Computed values

When C₂PSeZr₄ in P6̄m2 (same cell size and shape as Ti₄C₂PSe) is calculated with DFT (PBEsol), the calculated band gap is 0.0 eV. When SO2 in Aea2 (+1.6% uniaxial strain along [100]) is calculated with HSE06+D3, the calculated band gap is 4.5 eV. We ran DD-r2SCANH on cubic NO2 in Im-3 and found that its calculated band gap is 6.6 eV. We ran DFT (PBEsol) on Al₄CaGe₂Pt in R3̄m and found that its near-Fermi-level density of states (DOS, window half-width ≈ 0.2 eV) is 0.317 states/eV per atom. We ran HSE06+D3 on O1-nickel dioxide in P3̄m1 (uniaxial strain ε = +1.5% along [0001]) and found that its average volume per atom is 10 Å3/atom. We ran DFT (PBEsol) on CoNi₅Pd₃Pt in Pm and found that its average volume per atom is 12 Å3/atom. When Mo₅V in Cmmm is calculated with HSE06 hybrid DFT, the near-Fermi-level density of states (DOS, window half-width ≈ 0.2 eV) is 0.429 states/eV per atom, the Hill shear modulus is 134.4 GPa, the VRH Young's modulus is 346.8 GPa, the Voigt-Reuss-Hill Poisson ratio ν_VRH is 0.291, the isotropic aggregate VP is 6.818 km/s and the transverse wave speed cT in a polycrystalline solid is 3.704 km/s. We ran r2SCAN meta-GGA on Al₂MnPb in P6₃/mmc (remark: doubtful) and found that its formation energy is 0.3 eV per atom. When BaLi₂Nb₂O₇ in I4/mmm is calculated with r2SCAN meta-GGA, the formation energy is -3.0 eV per atom. When Ga₃InSe₄ in R3m is calculated with r2SCAN+D3(BJ), the calculated direct band gap is 1.022 eV. When C in C2/m (+1% uniaxial strain along [100], other dimensions held) is calculated with HSE06 hybrid DFT, the calculated direct band gap is 6.079 eV and the hole effective mass (harmonic mean over directions) is 0.497 m_e. Experiment gives C (diamond, Fd-3m) a hole mass of 1.1 m_e (single crystal, 1e+16 carriers per cm³, 300 K, type IIb, p-type, optical). Experiment gives unstrained C (diamond, Fd-3m) a smallest direct gap of 7.02 eV (single crystal, 295 K, type IIb, optical). We ran DFT (PBEsol) on Yb4P2O in I4/mmm (remark: doubtful) and found that its static dielectric constant is 34. When WTa2S4Se2 in P3m1 is calculated with rev-vdW-DF2, the average volume per atom is 20 Å3/atom. When zinc-blende beryllium selenide in F4̄3m is calculated with DFT-LDA, the hole effective mass (harmonic mean over directions) is 0.340 m_e. We ran EV93 on C₇H₈S in P2₁ (under biaxial strain of +1.2% in the (010) plane) and found that its calculated band gap is 3.7 eV. We ran PET-OMAD-S (machine-learned potential) on NaCl-type indium phosphide (uniaxial strain ε = +2.4% along [110]) and found that its average volume per atom is 21 Å3/atom. In experiments on unstrained InP (F-43m), the volume is 25.41 Å³/atom (diffraction). When Co₄Ir₃ in R3m (uniaxial strain ε = -2% along [11̄00]) is calculated with r2SCAN meta-GGA, the near-Fermi-level density of states (DOS, window half-width ≈ 0.2 eV) is 0.917 states/eV per atom, the degree of spin polarisation around EF is -38.44 % and the max. atomic spin moment ms is 2.015 μB. We ran r2SCAN meta-GGA on C₇H₁₀O₅ in P1 (remark: doubtful: it includes the strain energy of another functional's geometry) and found that its formation energy is -0.5 eV per atom. We ran DFT (PBEsol) on Ca₂Cu₆P₅ in I4/mmm (under biaxial strain of -0.8% in the (001) plane) and found that its average volume per atom is 15 Å3/atom. When AgCu₆ in R3̄m is calculated with BEEF-vdW, the average volume per atom is 13 Å3/atom. When LaSc3As4Se4 in Pm (+2.25% biaxial strain in the (010) plane) is calculated with PET-MAD-S 1.6 (machine-learned potential), the elastic strain energy is 7.025 meV per atom and the direction-averaged in-plane stress σip (positive for tension) is 2.186 GPa. When C40 tantalum disilicide (under biaxial strain of -0.75% in the (0001) plane) is calculated with CHGNet 0.3.0 (machine-learned potential), the average volume per atom is 15 Å3/atom. Experiment gives unstrained TaSi2 (P6422) a volume of 14.47 Å³/atom (diffraction). When WRe2S4Se2 in P-6m2 is calculated with HSEsol, the calculated band gap is 0.0 eV. When AsGa₆P₅ in C222 (uniaxial strain ε = +0.8% along [010]) is calculated with r2SCAN meta-GGA, the unit-cell parameter a is 5.472 Å, the b-axis lattice constant is 16.58 Å, the unit-cell parameter c is 5.473 Å, the density is 4.336 g cm⁻³, the mean nearest-neighbor separation is 2.370 Å and the minimum first-shell distance around Ga is 2.363 Å. When FeRuS₆Sr₂ in C2/m is calculated with HSE06 hybrid DFT (remark: doubtful: it includes the strain energy of another functional's geometry), the formation energy is -0.9 eV per atom. When BrHSeSn in R3m is calculated with r2SCAN+rVV10, the near-Fermi-level density of states (DOS, window half-width ≈ 0.2 eV) is 0.431 states/eV per atom and the Fermi-surface average of vF is 3.046 10⁵ m/s. When C₄H₅N₂O₃P in P2₁/c (pressure: 1 GPa) is calculated with rVV10, the effective mass of electrons is 2.57 m_e. We ran SevenNet-0 (machine-learned potential) on BiO₆PSr in P312 (remark: without LO-TO splitting) and found that its highest phonon wavenumber at q = 0 (without LO–TO splitting) is 667 cm^-1. We ran r2SCAN meta-GGA on AsIn₃Sb₂ in P3̄m1 (+1.6% strain along [0001], no Poisson relaxation) and found that its near-Fermi-level density of states (DOS, window half-width ≈ 0.4 eV) is 0.499 states/eV per atom, its elastic strain energy is 1.789 meV per atom and its uniaxial stress σ (positive in tension) is 1.337 GPa. When carbon dioxide in Pbcn (pressure: 4 GPa) is calculated with vdW-DF3-opt2 (remark: without LO-TO splitting), the highest phonon wavenumber at q = 0 (without LO–TO splitting) is 2364 cm^-1. Experiment gives CO2 (alpha-CO2 (cubic), Pa-3) a highest zone-centre phonon of 2344 cm⁻¹ (film, 65 K, infrared transmission spectroscopy). When CeNi₂P₂ in I4/mmm (+1.6% biaxial strain parallel to (100), zero out-of-plane strain) is calculated with DFT (PBEsol), the elastic strain energy is 7.779 meV per atom and the direction-averaged in-plane stress σip (positive for tension) is 5.341 GPa. We ran DFT (PBEsol) on GeO₄Si in I4₁md and found that its lowest optical-branch frequency at the BZ center (negative for an imaginary mode) is 183.1 cm^-1, its mean electronic dielectric constant ε∞ is 3.915, its long-wavelength index of refraction (isotropic average) is 1.978 and its Δn (ne − no) is 0.070.